Computed values

| compound | symmetry | case | measured | method | remark | volume [Å³/atom] |
|---|---|---|---|---|---|---|
| monoclinic Pb8S3Se5 | P2/m | - | - | MACE-MPA-0 (machine-learned potential) | - | 29.1 |
| RuPbS4 | Cmmm | - | - | PBEsol | - | 21.4 |
| Ti3Co3Ge2Si | P-6 | +1.5% biaxial strain in the (10-10) plane | - | PET-OMat-S (machine-learned potential) | - | 13.7 |
| tetragonal LaTiO2S | P4/mmm | at 12 GPa | - | SevenNet-l3i5 (machine-learned potential) | - | 13.7 |
| orthorhombic SnSiO4 | Cmmm | -1% biaxial strain in the (010) plane | - | SevenNet-l3i5 (machine-learned potential) | - | 10.0 |
| wurtzite magnesium telluride | - | - | volume 33.00 Å³/atom (diffraction) | r2SCAN | - | 33.8 |
| tetragonal LaCeNiO4 | I4mm | +1.5% biaxial strain in the (001) plane | - | PBE | doubtful | 13.4 |
| rhombohedral Nb2Ta3Ru3 | R-3m | at 12 GPa | - | BLYP | - | 16.7 |
| Bi2Te2S | R-3m | +0.8% biaxial strain in the (0001) plane | unstrained Bi2Te2S (R-3m): volume 32.48 Å³/atom (diffraction) | CHGNet 0.3.0+D3(BJ) (machine-learned potential) | - | 30.6 |
| orthorhombic HfTa2NbC4 | Cmmm | -3% uniaxial strain along [100] | - | PBE | - | 11.3 |
| LaRu3Si2 | P6/mmm | +4.5% biaxial strain in the (0001) plane | unstrained LaRu3Si2 (P63/m): volume 16.55 Å³/atom (diffraction) | PBEsol | - | 16.5 |
| AuCuIn | Cmcm | -2% biaxial strain in the (001) plane | - | PBE | - | 17.3 |
| orthorhombic IrAuGe2 | Pmn21 | - | - | SCAN | - | 16.4 |
| BeCdSeTe | R3m | - | - | PBEsol | - | 20.3 |
| orthorhombic Mg3ZnO4 | Cmmm | -0.8% uniaxial strain along [010] | - | PBEsol | - | 9.5 |
| monoclinic Co2Pt3Ni | C2/m | -0.5% biaxial strain in the (001) plane | - | EAM (force field) | - | 12.8 |
| hexagonal Ga2TeSe | P-6m2 | +1.6% uniaxial strain along [1-100] | - | SevenNet-0+D3(BJ) (machine-learned potential) | - | 27.3 |
| tetragonal RuCuAl2 | P4/mmm | - | - | PBEsol | - | 13.1 |
| monoclinic AgAuNi4Sn4 | Pm | +1.2% uniaxial strain along [010] | - | SevenNet-l3i5 (machine-learned potential) | - | 17.5 |
| trigonal InAu2Sb3 | P3m1 | - | - | PBEsol | - | 29.2 |
| B2AsSb | P-4m2 | - | - | revTPSS | - | 15.8 |
| tetragonal SnNiPF | P4/mmm | at 8 GPa | - | PBE | - | 15.6 |
| cubic barium zirconate | - | -2.25% biaxial strain in the (001) plane | unstrained BaZrO3 (Pm-3m): volume 14.73 Å³/atom (diffraction) | CHGNet 0.3.0+D3(BJ) (machine-learned potential) | - | 14.7 |
| orthorhombic SnGeO4 | Cmmm | -2% biaxial strain in the (001) plane | - | LDA | - | 10.1 |
| hexagonal CsInO2 | P63/mmc | at 4 GPa | - | MACE-MPA-0+D3(BJ) (machine-learned potential) | - | 16.6 |
| orthorhombic Zr2NTe | Pmm2 | - | - | PET-OMAD-S (machine-learned potential) | - | 17.9 |
| monoclinic LiPd2FeO4 | C2/m | - | - | PBEsol | - | 10.1 |
| rhombohedral Fe4Co3 | R3 | at 5 GPa | - | SevenNet-l3i5 (machine-learned potential) | - | 11.3 |
| Sr2CrN3 | P-1 | at 6 GPa | Sr2CrN3 (P-1) at ambient pressure: volume 15.60 Å³/atom (173 K, diffraction) | MS2 | - | 14.7 |
| cubic Pb2NbZrO6 | Fm-3m | +0.5% uniaxial strain along [110] | - | r²SCAN+rVV10 | - | 13.8 |
| Sn2GeSi | C2/m | +4.5% biaxial strain in the (100) plane | - | PET-MAD-S 1.6 (machine-learned potential) | - | 29.6 |
| trigonal zirconium ditelluride | P-3m1 | - | - | PBE+D3(BJ) | - | 28.4 |